rhombohedral Mg2LaNi9 (space group R-3m); PBEsol (remark: doubtful); spin polarization near the Fermi level -16.27 %; largest atomic spin magnetic moment 0.204 μB
tetragonal aluminum niobate (space group P-4m2), at 4 gigapascals; optB88-vdW; calculated direct band gap 2.244 eV
tungsten ditelluride, nanosheet, -0.8% in-plane uniaxial strain perpendicular to the shortest lattice vector; PBEsol; strain energy E_s 0.773 meV/atom; uniaxial stress as force per unit width (positive for tension) -0.795 N/m
orthorhombic SnGeSi2O8 (space group Pmmm); PBEsol; mass density 5.555 g/cc; average nearest-neighbor distance 1.831 Å
cubic cesium hexafluorogermanate (space group Fm-3m); HSE06@PBE; calculated bandgap energy 8.7 eV
ordered In0.75Ga0.25Se, nanosheet, +4.8% in-plane uniaxial strain perpendicular to the shortest lattice vector; PBE (remark: doubtful); hole eff. mass (directional harmonic avg.) 2.188 m_e
trigonal Ta2V3CN4 (space group P3m1), (10-10) biaxial strain, ε_∥ = +2.4%, ε_⊥ = 0; PBE; average nearest-neighbor distance 2.141 Å; shortest bond length from V to its first coordination sphere 2.097 Å; distance from V to its farthest first-shell neighbor 2.199 Å
cubic YGa3 (space group Pm-3m), in the ScGa3 lattice; PBEsol (remark: doubtful); Fermi-surface average of v_F 7.060 10⁵ m/s
alpha-gallium nitride; r2SCAN+D3(BJ); V/N 11 Å3/atom [experiment: volume = 11.52 Å³/atom (diffraction)]
cubic cesium hexafluorosilicate (space group Fm-3m); PBE; V/N 21 Å3/atom [experiment: volume = 19.52 Å³/atom (diffraction)]
hexagonal CrMnNi2As2 (space group P-62m), +1.5% (0001) biaxial strain; PBEsol; magnetic moment 1.0 μB per atom
trigonal ordered MoS0.5Se1.5 (space group P3m1); GW (G0W0 from PBE); calculated bandgap energy 1.0 eV
fluorite hafnium oxide; MACE-MPA-0+D3(BJ) (machine-learned potential); elastic-constant Debye temperature T_D 496.0 K [experiment: HfO2 (P21/c): Debye temperature = 484 K (polycrystal, from elastic constants, from sonic-resonance elastic moduli)]
tetragonal HfTaC2 (space group P4/mmm), at 15 gigapascals; PET-OMAD-S (machine-learned potential) (remark: without LO-TO splitting); ω_max(Γ) 685 cm⁻¹
monoclinic VMo3C2 (space group Pc); LDA; mean density of states in a window of roughly ±0.4 eV centred on E_F 0.575 states/eV per atom
trigonal ordered MoSe0.5Te1.5 (space group P3m1), +2% [0001] uniaxial strain; rVV10; cell length a 3.531 Å; lattice parameter c 14.22 Å; mass density 7.066 g/cc; average nearest-neighbor distance 2.706 Å; shortest bond length from Se to its first coordination sphere 2.602 Å; distance from Se to its farthest first-shell neighbor 2.602 Å